Calculated properties

compound, symmetry, system, theory, remark, result, measured
AsCaHg, P6₃/mmc, -, PET-MAD-S 1.6 (machine-learned potential), -, average volume per atom 24.2 Å3/atom, -
lead zirconium oxide, Pnma, -, HSE06@PBE, -, calculated band gap E_g 3.79 eV, -
ThY, Pm3̄m, -, PBEsol, doubtful: the cell is unstable against strain in DFT, elastic stiffness constant C11 34.24 GPa; elastic stiffness constant C12 61.55 GPa; elastic stiffness constant C44 42.78 GPa, -
GeSi, P6̄m2, -, PBE, -, average volume per atom 22.1 Å3/atom, -
HfSTe, F4̄3m, -, PBE, -, calculated band gap E_g 0.00 eV, -
La2Zr2O7, Fd-3m, -1% uniaxial strain along [110], PET-MAD-S 1.6 (machine-learned potential), -, ΔE vs. the undeformed cell 1.020 meV atom⁻¹; applied uniaxial stress (σ > 0 for tension) -2.303 GPa, -
2H-gallium monoarsenide, -, (0001) in-plane biaxial strain of -3%, Tersoff (force field), -, lowest zone-center optical phonon frequency (negative if imaginary) 85.66 1/cm, -
NBT, C2/m, -, LDA, doubtful, harmonic average of the effective mass of holes over crystal directions 1.434 mₑ, -
ZnTe, P63mc, -, RPBE, -, average volume per atom 30.6 Å3/atom, ZnTe (F-43m): volume 28.22 Å³/atom (diffraction)
Al₂AsSb, R3m, (112̄0) in-plane biaxial strain of -1%, PBEsol+D3(BJ), -, ΔE vs. the undeformed cell 1.957 meV atom⁻¹; average in-plane stress (σ_xx + σ_yy)/2 (tensile > 0) -1.309 GPa, -
B₂CoFe₂Pd, Cm, -, PBEsol, -, density of states within about 0.2 eV of the Fermi energy 0.855 states/eV per atom; spin polarisation of the electronic states near the Fermi level -43.76 %; max. atomic spin moment m_s 2.161 μB, -
gallium(III) antimonide, -, -1.5% axial strain in the [110] direction, PET-MAD-S 1.6 (machine-learned potential), -, average volume per atom 28.7 Å3/atom, -
BiMo₂O₆Tl, Pmm2, -, r2SCAN+rVV10, -, cell length a 4.142 angstrom; b-axis lattice constant 8.051 angstrom; c 3.909 angstrom; volumetric mass density 8.935 g/cm3; nearest-neighbor distance averaged over all atoms 2.100 angstrom; min. O–1NN distance 1.917 angstrom, -
common salt, -, -, PBEsol, doubtful; without LO-TO splitting, highest optical phonon frequency at Γ 174 1/cm, "NaCl (Fm-3m): highest zone-centre phonon 164 cm⁻¹ (film, far-infrared transmission)"
InLi₃, Fm3̄m, -, r2SCAN, -, "elastic stiffness constant C44 27.76 GPa; Hill-averaged Poisson ratio 0.250; longitudinal sound speed in the polycrystalline material 3.873 km s⁻¹; speed of sound (shear waves, polycrystal) 2.236 km s⁻¹; elastic Debye temperature θ_D 279.7 K", -
Gd₃LaO₆, P3m1, -, PBE, -, average volume per atom 15.0 Å3/atom, -